Simulation summary

At the HSE06+D3(BJ) level, InSe [P63/mmc] (started as wurtzite) (remark: doubtful: it includes the strain energy of another functional's geometry) shows an energy relative to the P63/mmc phase of 259.6 meV atom⁻¹.
According to SevenNet-0 (machine-learned potential), CaAuBi [P63/mmc] has an average volume per atom of 28 Å³ per atom. Experiment gives CaAuBi (F-43m) a volume of 26.80 Å³/atom (diffraction).
According to N12, ordered Ga₀.₇₅Al₀.₂₅As₀.₇₅Sb₀.₂₅ [#160] (ε_biax = +1.2% in the (0001) plane) has an average volume per atom of 24 Å³ per atom.
According to mBEEF, TiVCr₂N₄ (titanium vanadium chromium nitride) [#25] (under 1.5 GPa pressure) (remark: doubtful) has a net magnetization of 0.4 μ_B/atom.
At the GGA-PBEsol level, PbLaAgS2Se [Cmcm] shows a ΔEf of -1.1 eV per atom.
At the PBEsol+SOC level, Ni₂PtCo₃FeMn [#10] shows a net magnetization of 1.5 μ_B/atom.
At the DFT-LDA level, ordered Ta₁.₇₅Nb₀.₂₅Au [#107] shows a computed energy band gap of 0.0 eV.
At the DFT-LDA level, the Au-In-Sn compound Au₂In₄Sn [#107] (remark: doubtful: it includes the strain energy of another functional's geometry) shows a ΔEf of -0.1 eV per atom.
According to GGA-PBEsol, AgLa₂LiO₂S₂ [#115] has a lowest optical phonon frequency at Γ (imaginary shown as negative) of 59.20 cm^-1, an average high-frequency dielectric constant of 6.319, a long-wavelength index of refraction (isotropic average) of 2.514 and an optical anisotropy Δn (ne − no) of -0.088.
According to r²SCAN, LaZr2Pb [Cmcm] (on the lattice of LaZr2Sn) has a mean nearest-neighbour distance of 3.188 Å and a ⟨dNN⟩ (Pb site, 9-fold coordination) of 3.283 Å.
According to r²SCAN, SrIrFe [Imma] has a computed energy band gap of 0.0 eV.
According to MACE-MPA-0 (machine-learned potential), GaBa₂O₃Br [#129] has a lowest optical phonon frequency at Γ (imaginary shown as negative) of 29.03 cm^-1.
At the HSE06+BSE level, C2H2N2S [Pnma] shows an electron–hole binding energy of the lowest direct excitonic state of 2.338 eV and an energy of the first bright exciton of 2.321 eV.
According to PET-OMat-S (machine-learned potential), Cd₂PbSiBi₄ [#121] has an incompressibility of 32 GPa.
According to GGA-PBEsol, SrY₂S₄ (strontium yttrium sulfide) [#10] has an incompressibility of 51 GPa.
At the mBEEF level, BeCN2 [I-42d] shows a computed energy band gap of 5.2 eV.
At the r2SCAN+rVV10 level, C₂H₆Br₅SeTa [#36] (remark: doubtful) shows an electron effective mass of 3.59 m_e.
According to r²SCAN, FeCuCl₃I [#1] (remark: not the ground state) has an electron effective mass of 1.39 m_e.
According to r²SCAN, Li₃MgO (lithium magnesium oxide) [#221] has a mass per unit volume of 1.469 g/cc, a mean nearest-neighbour distance of 2.221 Å, a cell length a of 4.103 Å and a ⟨dNN⟩ (Li site, 2-fold coordination) of 2.051 Å.
According to r²SCAN, In₆PAs₅ [#146] (remark: doubtful: the gap is so narrow that the bands may be inverted) has an electron effective mass of 0.02 m_e.
According to GGA-PBEsol, ordered Sr₁.₅Ca₀.₅Au₃Ag [#22] (under 1 GPa pressure) has an average volume per atom of 24 Å³ per atom.
At the r²SCAN level, YScAu₂Ge₂ (yttrium scandium gold germanide) [#156] shows a cell length a of 4.374 Å, a unit-cell edge length c of 7.158 Å, a mass per unit volume of 9.426 g/cc and a mean nearest-neighbour distance of 2.704 Å.
At the PET-OMAD-S (machine-learned potential) level, AuCu2Li [I-4m2] (+1.6% biaxial strain in the (110) plane) shows a strain energy of 3.717 meV atom⁻¹ and a half-trace of the in-plane stress tensor (compression negative) of 2.866 GPa.
According to PET-MAD-S 1.6+D3(BJ) (machine-learned potential), Sb2STe2 [P2/m] has an average volume per atom of 30 Å³ per atom.